Computed values

When IrRh3 (Cmmm) is calculated with r2SCAN meta-GGA, the unit-cell parameter a is 5.389 angstrom, the length of lattice vector b is 7.624 angstrom, the lattice parameter c is 2.693 angstrom, the mass density is 15.04 g/cm3 and the mean nearest-neighbor separation is 2.693 angstrom. We ran r2SCAN meta-GGA on TiNbCN (P21/m) and found that its unit-cell parameter a is 5.350 angstrom, its length of lattice vector b is 3.083 angstrom, its lattice parameter c is 5.363 angstrom, its mass density is 6.638 g/cm3, its mean nearest-neighbor separation is 2.157 angstrom and its lattice angle β of the conventional cell is 109.3 degrees. We ran r2SCAN meta-GGA on Ba2Ga3Si (P6/mmm) (remark: doubtful: two programs disagree under PBEsol) and found that its unit-cell parameter a is 8.666 angstrom. We ran r2SCAN meta-GGA on MnCo2Al4 (R-3m) (remark: not the ground state) and found that its unit-cell parameter a is 4.071 angstrom, its lattice parameter c is 19.38 angstrom, its mass density is 5.030 g/cm3 and its mean nearest-neighbor separation is 2.422 angstrom. We ran DFT (PBEsol) on HfAsP (P4/nmm) and found that its unit-cell parameter a is 3.584 angstrom, its lattice parameter c is 7.917 angstrom, its mass density is 9.289 g/cm3 and its mean nearest-neighbor separation is 2.656 angstrom. We ran HSE06 hybrid DFT on Hf2TiSiC4 (P3m1) (at 8 GPa) and found that its unit-cell parameter a is 3.357 angstrom, its lattice parameter c is 10.82 angstrom, its mass density is 7.565 g/cm3, its mean nearest-neighbor separation is 1.992 angstrom, its shortest C nearest-neighbour distance is 1.881 angstrom and its maximum first-shell bond length around carbon is 2.185 angstrom. When Ir2Rh2Cu (Cm) (at 20 GPa) is calculated with r2SCAN meta-GGA, the unit-cell parameter a is 8.291 angstrom, the length of lattice vector b is 3.710 angstrom, the lattice parameter c is 5.864 angstrom, the mass density is 17.02 g/cm3, the mean nearest-neighbor separation is 2.604 angstrom and the shortest Cu nearest-neighbour distance is 2.602 angstrom. We ran DFT (PBEsol) on germanium ditelluride (P-3m1) and found that its unit-cell parameter a is 4.094 angstrom, its lattice parameter c is 5.510 angstrom, its mass density is 6.805 g/cm3, its mean nearest-neighbor separation is 2.884 angstrom and its average distance from Te to its 6 nearest neighbors is 3.059 angstrom. When BeZnSe2 (P-4m2) is calculated with r2SCAN meta-GGA, the unit-cell parameter a is 3.812 angstrom, the lattice parameter c is 5.467 angstrom, the mass density is 4.855 g/cm3 and the mean nearest-neighbor separation is 2.308 angstrom. We ran r2SCAN meta-GGA on ordered Ga0.4Al0.6N (I4/mmm) (at 4 GPa) and found that its unit-cell parameter a is 2.896 angstrom, its lattice parameter c is 20.50 angstrom, its mass density is 5.610 g/cm3, its mean nearest-neighbor separation is 2.026 angstrom, its shortest N nearest-neighbour distance is 1.993 angstrom and its maximum first-shell bond length around nitrogen is 2.071 angstrom. We ran r2SCAN meta-GGA on Cs2KNaOI2 (Immm) (+1.2% biaxial strain in the (001) plane) and found that its unit-cell parameter a is 4.902 angstrom, its length of lattice vector b is 5.865 angstrom, its lattice parameter c is 18.91 angstrom, its mass density is 3.652 g/cm3, its mean nearest-neighbor separation is 2.927 angstrom and its shortest O nearest-neighbour distance is 2.451 angstrom. We ran DFT (PBEsol) on CdBi2Te2Se2 (C2) and found that its unit-cell parameter a is 8.559 angstrom, its length of lattice vector b is 8.788 angstrom, its lattice parameter c is 7.054 angstrom, its mass density is 7.425 g/cm3, its mean nearest-neighbor separation is 2.830 angstrom and its lattice angle β of the conventional cell is 127.3 degrees. When InGaAs2 (I-42d) is calculated with r2SCAN meta-GGA, the unit-cell parameter a is 5.899 angstrom, the lattice parameter c is 11.70 angstrom, the mass density is 5.454 g/cm3, the mean nearest-neighbor separation is 2.507 angstrom and the average distance from As to its 4 nearest neighbors is 2.550 angstrom. We ran r2SCAN meta-GGA on 8H-silicon carbide (P63mc) (+3% uniaxial strain along [0001]) and found that its unit-cell parameter a is 3.072 angstrom, its lattice parameter c is 20.74 angstrom, its mass density is 3.143 g/cm3, its mean nearest-neighbor separation is 1.892 angstrom, its shortest C nearest-neighbour distance is 1.891 angstrom and its maximum first-shell bond length around carbon is 1.939 angstrom. Experiment gives unstrained SiC (8H, P63mc) a = 3.078, c = 20.108 Å. Experiment gives unstrained SiC (hexagonal, P63mc) a density of 3.17 g/cm³ (single crystal). We ran r2SCAN meta-GGA on AlBNP (P3m1) (-0.75% biaxial strain in the (0001) plane) and found that its unit-cell parameter a is 3.134 angstrom, its lattice parameter c is 5.316 angstrom, its mass density is 3.040 g/cm3, its mean nearest-neighbor separation is 1.767 angstrom, its shortest P nearest-neighbour distance is 1.961 angstrom and its maximum first-shell bond length around phosphorus is 1.961 angstrom. When zinc-blende ZnSe (F-43m) (+1.5% uniaxial strain along [111]) is calculated with r2SCAN meta-GGA, the unit-cell parameter a is 5.680 angstrom, the mass density is 5.233 g/cm3, the mean nearest-neighbor separation is 2.456 angstrom, the shortest Zn nearest-neighbour distance is 2.456 angstrom, the maximum first-shell bond length around zinc is 2.470 angstrom and the mean transverse strain ε_trans is -0.353 %. Measurements on unstrained ZnSe (F-43m) find a density of 5.27 g/cm³ (300 K). Measurements on unstrained ZnSe (zinc blende, F-43m) find a = 5.65 Å. We ran r2SCAN meta-GGA on ordered SnS0.4Se0.4Te0.2 (R3m) (+1.2% biaxial strain in the (10-10) plane) and found that its unit-cell parameter a is 4.213 angstrom, its lattice parameter c is 54.30 angstrom, its mass density is 5.572 g/cm3, its mean nearest-neighbor separation is 2.834 angstrom, its shortest Sn nearest-neighbour distance is 2.742 angstrom and its maximum first-shell bond length around tin is 3.381 angstrom. We ran rVV10 on Sn2TiSe4Te2 (C2/m) (at 6 GPa) and found that its unit-cell parameter a is 12.96 angstrom, its length of lattice vector b is 3.716 angstrom, its lattice parameter c is 9.386 angstrom, its mass density is 6.384 g/cm3, its mean nearest-neighbor separation is 2.686 angstrom and its shortest Te nearest-neighbour distance is 2.932 angstrom. We ran r2SCAN meta-GGA on Na6OTe2 (P-3m1) and found that its unit-cell parameter a is 6.807 angstrom, its lattice parameter c is 5.186 angstrom, its mass density is 3.265 g/cm3 and its mean nearest-neighbor separation is 2.487 angstrom. When Ba4Pt (Pm-3m) is calculated with r2SCAN meta-GGA, the unit-cell parameter a is 6.376 angstrom, the mass density is 4.770 g/cm3 and the mean nearest-neighbor separation is 3.452 angstrom. When MoSiC2 (P3m1) is calculated with r2SCAN meta-GGA, the unit-cell parameter a is 3.107 angstrom, the lattice parameter c is 10.99 angstrom, the mass density is 5.354 g/cm3 and the mean nearest-neighbor separation is 1.918 angstrom. When ordered In0.2Ga0.8P (I-4m2) is calculated with r2SCAN meta-GGA, the unit-cell parameter a is 3.913 angstrom, the lattice parameter c is 27.81 angstrom, the mass density is 4.280 g/cm3 and the mean nearest-neighbor separation is 2.385 angstrom. When BaHfN2 (P4/nmm) is calculated with r2SCAN meta-GGA, the unit-cell parameter a is 4.122 angstrom, the lattice parameter c is 8.397 angstrom, the mass density is 8.003 g/cm3 and the mean nearest-neighbor separation is 2.228 angstrom. Experimentally, it has a = 4.128, c = 8.382 Å (powder, diffraction). We ran r2SCAN meta-GGA on La3P2Se (C2/m) and found that its unit-cell parameter a is 7.434 angstrom, its length of lattice vector b is 4.291 angstrom, its lattice parameter c is 10.58 angstrom, its mass density is 5.486 g/cm3, its mean nearest-neighbor separation is 2.996 angstrom and its average distance from Se to its 6 nearest neighbors is 3.135 angstrom. When ordered Ga0.75Al0.25As (Amm2) is calculated with r2SCAN meta-GGA, the unit-cell parameter a is 4.011 angstrom, the length of lattice vector b is 8.020 angstrom, the lattice parameter c is 11.33 angstrom, the mass density is 4.881 g/cm3 and the mean nearest-neighbor separation is 2.454 angstrom. We ran r2SCAN meta-GGA on ordered Mg0.2Zn0.8Se0.8Te0.2 (Imm2) and found that its unit-cell parameter a is 4.113 angstrom, its length of lattice vector b is 4.115 angstrom, its lattice parameter c is 29.02 angstrom, its mass density is 4.931 g/cm3 and its mean nearest-neighbor separation is 2.497 angstrom. We ran r2SCAN meta-GGA on PtPd2In (P4/mmm) and found that its unit-cell parameter a is 4.034 angstrom, its lattice parameter c is 3.943 angstrom, its mass density is 13.53 g/cm3 and its mean nearest-neighbor separation is 2.820 angstrom. When RbMgBi (P4/nmm) (-0.75% biaxial strain in the (110) plane) is calculated with HSE06 hybrid DFT, the unit-cell parameter a is 4.967 angstrom, the lattice parameter c is 8.674 angstrom, the mass density is 4.948 g/cm3, the mean nearest-neighbor separation is 3.247 angstrom, the shortest Rb nearest-neighbour distance is 3.742 angstrom and the maximum first-shell bond length around rubidium is 3.966 angstrom. We ran r2SCAN meta-GGA on K3AuSe2 (R-3c) and found that its unit-cell parameter a is 8.922 angstrom, its lattice parameter c is 18.21 angstrom, its mass density is 3.747 g/cm3, its mean nearest-neighbor separation is 2.873 angstrom and its avg. NN distance (Se) is 2.434 angstrom. Experiment gives it a = 8.903, c = 18.09 Å (diffraction). When cadmium cyanamide (I-4m2) is calculated with r2SCAN meta-GGA, the unit-cell parameter a is 3.704 angstrom, the lattice parameter c is 9.751 angstrom, the mass density is 3.784 g/cm3 and the mean nearest-neighbor separation is 1.472 angstrom. We ran r2SCAN+D3(BJ) on TaWMo2S8 (P3m1) (+1% biaxial strain in the (0001) plane) and found that its unit-cell parameter a is 3.240 angstrom, its lattice parameter c is 24.53 angstrom, its mass density is 6.053 g/cm3, its mean nearest-neighbor separation is 2.425 angstrom, its shortest S nearest-neighbour distance is 2.417 angstrom and its maximum first-shell bond length around sulfur is 2.446 angstrom. We ran r2SCAN meta-GGA on ordered In0.25Al0.75N (Pm) (-2% biaxial strain in the (010) plane) and found that its unit-cell parameter a is 5.085 angstrom, its length of lattice vector b is 3.242 angstrom, its lattice parameter c is 5.479 angstrom, its mass density is 4.629 g/cm3, its mean nearest-neighbor separation is 1.892 angstrom and its shortest N nearest-neighbour distance is 1.817 angstrom.